DFT results

1. Ge2VSbTe5 in P3m1, trigonal, (0001) biaxial strain, ε = -1.6%: revPBE net magnetic moment μ 0.23 Bohr magnetons per atom
2. MnCoGa2 in I4/mmm, -2.25% uniaxial strain along [001]: PBEsol net magnetic moment μ 0.00 Bohr magnetons per atom [experiment: unstrained MnCoGa2 (Fm-3m): saturation moment per atom = 0.335 μB (5 K, magnetometry)]
3. NbVO4 (niobium vanadium oxide) in Cmmm, orthorhombic: revTPSS net magnetic moment μ 0.33 Bohr magnetons per atom
4. TiMn5Sn2 intermetallic in Amm2, orthorhombic, (100) biaxial strain, ε = +3%: RPBE (remark: doubtful) net magnetic moment μ 1.33 Bohr magnetons per atom
5. LaMnBiO in P4/nmm, at 4 GPa: HSE06 net magnetic moment μ 0.00 Bohr magnetons per atom
6. Rh2Cu intermetallic in I4/mcm, tetragonal: r2SCAN net magnetic moment μ 0.78 Bohr magnetons per atom
7. CdCuO2 (cadmium copper oxide) in R3m, rhombohedral, -0.5% uniaxial deformation along [0001]: SCAN net magnetic moment μ 0.25 Bohr magnetons per atom
8. B20 CoGe: PBEsol net magnetic moment μ 0.00 Bohr magnetons per atom
9. Ag2CoSn intermetallic in Fm-3m, cubic: PBEsol net magnetic moment μ 0.39 Bohr magnetons per atom
10. CoNi3O4 in Cmmm, +1% uniaxial strain along [001]: HSEsol net magnetic moment μ 1.12 Bohr magnetons per atom
11. CoAuC2 (cobalt gold carbide) in Amm2, orthorhombic, constrained to the CoCuC2 lattice: PBE net magnetic moment μ 0.17 Bohr magnetons per atom
12. H2InFeO4 in Pm, monoclinic: r2SCAN net magnetic moment μ 0.00 Bohr magnetons per atom
13. MnPtNiGa intermetallic in F-43m, cubic: PBE net magnetic moment μ 1.04 Bohr magnetons per atom
14. Pt2Ni3 intermetallic in I4/mmm, tetragonal: r2SCAN net magnetic moment μ 0.58 Bohr magnetons per atom
15. Mn6AgZnN2 (manganese silver zinc nitride) in P4/mmm, tetragonal, +0.8% uniaxial deformation along [100]: PBEsol net magnetic moment μ 1.06 Bohr magnetons per atom
16. Mn2NF in R-3m: PBEsol (remark: not the ground state) net magnetic moment μ 1.46 Bohr magnetons per atom